Simulation summary

Calculations on In₂HgMg₂Si (Pm) with LDA yield a computed energy band gap of 0.00 eV.
With HSE06@PBE, we obtain for dolomite-type SrB₂SnO₆ (+3% (0001) biaxial strain, out-of-plane dimension fixed) a computed energy band gap of 4.90 eV.
With GLLB-SC, we obtain for ordered Si₀.₇₅Ge₀.₂₅O₂ (Cmmm) a computed energy band gap of 6.01 eV.
Calculations on Ti3Mo3Al2C4 (P-3m1) with TPSS yield a computed energy band gap of 0.00 eV.
With PBEsol, we obtain for ordered AlSb₀.₂₅As₀.₇₅ (P4̄3m) (+1.5% (001) biaxial strain, out-of-plane dimension fixed) a computed energy band gap of 0.59 eV.
Calculations on ordered Hf₀.₅Zr₀.₅O₂ (Cmmm) with HSE06@PBE yield a computed energy band gap of 5.64 eV.
With WC, we obtain for ordered Sn₀.₅Ge₀.₂₅Si₀.₂₅ (P4̄m2) (ε_[110] = +1%, uniaxial) a computed energy band gap of 0.00 eV.
Calculations on ordered Sn₀.₅Si₀.₅O₂ (I4₁/amd) with HSE06 yield a computed energy band gap of 4.14 eV.
With GW (G0W0@PBE), we obtain for γ-GaSe a computed energy band gap of 1.96 eV. As measured, it has a band gap of 2.0 eV.
With HSE06, we obtain for ordered NaTa₀.₅Nb₀.₅O₃ (R3̄) a computed energy band gap of 3.68 eV.
Calculations on GeTiCSn (Pmm2) ((001) biaxial strain, ε = +0.5%) with LDA yield a computed energy band gap of 0.00 eV.
Calculations on SbVSe₄ (P6̄m2) ((0001) biaxial strain, ε = -2%) with LDA yield a computed energy band gap of 0.00 eV.
Calculations on CrHfN₂ (P6̄m2) (lattice parameters set to HfTiN₂ values) with HSE06 yield a computed energy band gap of 0.00 eV.
Calculations on Na₃SbO₄ (I4̄3m) with PBE+D3(BJ) yield a computed energy band gap of 2.07 eV.
Calculations on ordered Ba₀.₅Sr₀.₅ZrO₃ (Amm2) (Amm2 symmetry before relaxation) with HSE06@PBE yield a computed energy band gap of 5.07 eV.
With PBE, we obtain for RuZrGe₂Si₂ (C2) (ε_[010] = -3%, uniaxial) a computed energy band gap of 0.00 eV.
With GLLB-SC, we obtain for AlScGa₄In₂Se₁₂ (P1) ((010) biaxial strain, ε = +1.5%) a computed energy band gap of 1.29 eV.
Calculations on BiCuCl₄ (C2/m) with B3LYP yield a computed energy band gap of 1.99 eV.
Calculations on ScBiO₃ (R3c) (at 5 GPa) with HSE03 yield a computed energy band gap of 3.95 eV.
With HSE06@PBE, we obtain for ordered Mg₀.₂₅Cd₀.₂₅Zn₀.₅O (P3m1) (ε_[112̄0] = +2%, uniaxial) a computed energy band gap of 1.91 eV.
With RPBE, we obtain for tetragonal BaTiO3 (P4mm) a computed energy band gap of 1.87 eV. Experiment gives it a band gap of 3.3 eV (perovskite, approximate).
Calculations on CaCoO3 (Pm-3m) (at 12 GPa) with revPBE yield a computed energy band gap of 0.00 eV.
With HSE06, we obtain for Zn5Se2Te3 (I-4m2) (+3% uniaxial strain along [001]) a computed energy band gap of 1.75 eV.
With LDA, we obtain for Nb₂S₅ (I4/mmm) a computed energy band gap of 0.00 eV.
Calculations on ordered Cd₀.₄Zn₀.₆S₀.₈Se₀.₂ (R3m) (at 1.5 GPa) with r2SCAN+rVV10 yield a computed energy band gap of 1.74 eV.
With LDA, we obtain for PdSeS (Pca2₁) ((010) biaxial strain, ε = +3%) a computed energy band gap of 0.00 eV. Measurements on unstrained PdSeS (alloy, Pbca) find a band gap of 0.65 eV.
Calculations on β′-ZnAg (Pm3̄m) (ε_[111] = -1%, uniaxial) with LDA yield a computed energy band gap of 0.00 eV. Experimentally, unstrained ZnAg (phase not stated) has a band gap of 0 eV (metallic, no gap).
Calculations on zircon-type VGdO₄ with HSE06 yield a computed energy band gap of 4.30 eV.
With HSE06@PBE, we obtain for AlGa₄InN₆ (Cm) a computed energy band gap of 2.69 eV.
Calculations on Sc₅InYN₇ (Cm) ((001) biaxial strain, ε = -2%) with GLLB-SC yield a computed energy band gap of 1.75 eV.
With PBE, we obtain for NaLiNb2O6 (R3) (+1% biaxial strain in the (10-10) plane) a computed energy band gap of 3.19 eV.
Calculations on SnCuAg₂ (P3m1) (at 8 GPa) with LDA (VWN) yield a computed energy band gap of 0.00 eV.